Compound	Symmetry	Functional	Atomic volume [Å³/atom]	experiment
MgBe2S4	Pnnm	DFT (r2SCAN)	16.5	-
calcium tetrahydroborate	P3_121	hybrid DFT (HSE06)	12.1	-
CsCuCrF6	Imma	r2SCAN+U	15.3	-
cristobalite-type aluminium orthophosphate	I-4	DFT (PBE)	16.1	AlPO4 (P3221): volume 12.88 Å³/atom (298 K, diffraction)